First-principles data

Sb on Te's site in MgCd3Te4 [Amm2] was studied in the study of a defect (r2SCAN+rVV10, against HSE06's band edges, with one trapped carrier's self-interaction removed), where its mid-gap defect formation energy in the most favourable chemical-potential limit equals 0.75 eV. Within r2SCAN+rVV10, tetragonal MoCaO<sub>4</sub> [I4<sub>1</sub>/amd, No. 141] is found to have a volume of 14.7 Å^3/atom. When MoCaO4 (I41/a) is measured, the volume is 12.98 Å³/atom (diffraction). Hf3CdC2 [P63/mmc] was studied in r²SCAN, where its E<sub>form</sub> equals -0.81 eV per atom. Within r²SCAN, orthorhombic GaCd<sub>2</sub>CuS<sub>4</sub> [Pmn2<sub>1</sub>, No. 31] is found to have a clamped-ion permittivity ε<sub>∞</sub> computed with the r2SCAN functional of 6.42.